formula & symmetry & functional & result & measured \\
\hline
Th2TcN3 & Immm, no. 71 & r2SCAN & net magnetization 0.00 μ_B/atom & - \\
wurtzite-derived MgGeN2 & - & PBE & computed Eg 2.61 eV & MgGeN2 (Pna21): band gap 4.28 eV (film, optical transmittance) \\
TlTaOI4 & C2, no. 5 & r²SCAN+rVV10 & net magnetization 0.00 μ_B/atom & - \\
KMnGeO4 & Pnma & r²SCAN+U+rVV10 & volume per atom 12.3 A^3/atom & - \\
Li6Co3I14 & P2/m, no. 10 & r²SCAN+rVV10 & calculated density 4.23 g/cm3; energy relative to the most stable decomposition products 64 meV/atom; atomisation energy per atom 2.70 eV/atom & - \\
Rb2Ni3S4 & Fmmm, no. 69 & r²SCAN+rVV10 & volume per atom 21.6 A^3/atom & - \\
KPbNbTcO6 & P4mm, no. 99 & r²SCAN+rVV10 & highest magnetic moment on any atom 1.48 μB; magnetisation μ0M 0.00 T; energy gain of the FM state over the most stable alternative spin configuration -356 meV per magnetic atom & - \\
Cs2Cu3O4 & R-3m, no. 166 & r2SCAN & calculated density 5.25 g/cm3; energy relative to the most stable decomposition products 43 meV/atom; atomisation energy per atom 3.70 eV/atom & - \\